DFT results

- Br2ClCs2F3 (P3m1): PBEsol V/N 34.2 Å³ per atom
- CdHg2Se2Te(110) (Cmc2_1), film 13.2 angstroms in thickness: r2SCAN theoretical minimum direct band gap 0.920 eV
- CGe5Si4 (R3m): HSE06 density of states within about 0.2 eV of the Fermi energy 0.030 states/eV per atom
- PtS2Se2Te (P1): rVV10 ρ 6.400 g cm⁻³, average nearest-neighbour interatomic distance 2.557 Å, average distance from Se to its 2 nearest neighbors 2.653 Å, average distance from S to its 2 nearest neighbors 2.543 Å
- CuGaNSr(100) (P4/nmm), film 15.0 angstroms in thickness: r²SCAN+SOC (remark: doubtful: it includes the strain energy of another functional's geometry) specific surface energy 1.04 J m⁻²
- GeSi3TaW (P4mm): WC density of states within about 0.4 eV of the Fermi energy 0.238 states/eV per atom
- S4SnZr (P2_1), vanadium-on-Zr substitution, 1/4 substitution: mBJ theoretical maximum bandgap in the neighbourhood of the Fermi energy 0.834 eV, theoretical electronic gap between occupied and empty levels 0.834 eV
- CoCuNiTi (F-43m): mBEEF density of states within about 0.4 eV of the Fermi energy 0.538 states/eV per atom
- Pt7SnSb2 (I4/mmm): HSE06 (remark: doubtful: it includes the strain energy of another functional's geometry) heat of formation -0.49 eV/atom
- CsLi2O4RbSi (P-1): PBEsol heat of formation -2.28 eV/atom
- GaIr2Ni5(110) (Fmmm), film 10.4 angstroms in thickness: PBEsol work function Φ 5.26 eV
- Hg2MgTe5Zn2(100) (I-4m2), film 4.5 angstroms in thickness: HSE06 average nearest-neighbour interatomic distance 2.657 Å, geometric slab thickness excluding atomic radii 3.162 Å, minimum interatomic distance 2.573 Å
- Ga6La(101) (P4/nbm), film 9.4 angstroms in thickness: PBEsol theoretical E_gap 0.00 eV
- FeCo3Pt (P21/m), (010) surface, 5.4 Å film: r2SCAN specific surface energy 2.26 J m⁻²
- Ca5In (P4/mmm), Ag_In center, 1/4 substitution: HISS density of states within about 0.4 eV of the Fermi energy 0.710 states/eV per atom
- MgNbPt2 (P4/mmm), Va_Nb× center, 32 atoms per supercell: r2SCAN density of states within about 0.4 eV of the Fermi energy 0.463 states/eV per atom
- In2SeTe (Cm): HSE06+D3 m_e* 0.21 m₀
- Ge3N4, (0001)-oriented film, film thickness ~8 Å: HSEsol theoretical E_gap 1.94 eV
- Cl3FO6Te4 (P1): HSE06+D3 ρ 4.327 g cm⁻³, average nearest-neighbour interatomic distance 1.995 Å, a-axis length 5.469 Å, unit-cell parameter b 6.741 Å, lattice parameter c 8.183 Å, ⟨d_NN⟩ for F 1.948 Å
- Mg5Sr (P6/mmm), Ba_Sr center, 1/12 substitution: HSE06 density of states within about 0.4 eV of the Fermi energy 0.506 states/eV per atom
- FeTaZr2(110) (P4mm), film 4.4 angstroms in thickness: HSE06 density of states within about 0.2 eV of the Fermi energy 0.553 states/eV per atom, spin polarisation of the electronic states near the Fermi level -9.31 %, largest local magnetic moment (spin contribution) 2.596 μB
- Nb6MoRu (I4/mmm), Au substituting for Ru, 1 in 4: r²SCAN+SOC density of states within about 0.4 eV of the Fermi energy 0.708 states/eV per atom
- MnNi4Pt (P2/m): r²SCAN+SOC density of states within about 0.4 eV of the Fermi energy 0.814 states/eV per atom, largest local magnetic moment (spin contribution) 3.771 μB, largest magnitude of the atomic orbital moment μ_L 0.058 μB
- B4CaSc (P6/mmm), Zr_Sc center, 1/4 substitution: WC density of states within about 0.4 eV of the Fermi energy 0.263 states/eV per atom
- Au4YZn3(10-10) (R-3m), film 5.1 angstroms in thickness: r2SCAN work function Φ 4.13 eV
- Cu2GeSe3 (Cmc2_1), I_Se center (next to 3 Cu and 1 Ge), 1/18 substitution: r2SCAN theoretical electronic gap between occupied and empty levels 0.000 eV
- Al2BaPdPt(110) (Cmme), film 8.9 angstroms in thickness: v2-sregTM work function Φ 3.28 eV
- Ba4SeTe3 (Pmmm), Va_Ba× center (site 1 of 3), 32-atom supercell, elemental reference states: r2SCAN formation energy E_f 6.79 eV
- IrTiV3Zr (R3m): BEEF-vdW theoretical E_gap 0.00 eV
- Al2Cu5 (R-3m): PBEsol frequency of the lowest Γ-point optical mode (negative values denote imaginary frequencies) 57.09 cm^-1
- CaTiO3 (R-3), neutral Ca-on-Ti antisite, 40-atom cell: HSE12s (remark: doubtful) theoretical maximum bandgap in the neighbourhood of the Fermi energy 2.795 eV; vs measured: CaTiO3 (Pnma): band gap = 3.4 eV (n-type)
- Ca4IrO6 (R-3c): r²SCAN+D3(BJ)-ATM largest local magnetic moment (spin contribution) 0.508 μB; vs measured: ordered moment = 0.42 μB (for Ir, 4 K, neutron powder diffraction)